With DFT (r2SCAN), we obtain for La4PdO7 (C2/m) a volume per atom of 15.5 Å³ per atom. As measured, it has a volume of 15.51 Å³/atom (diffraction).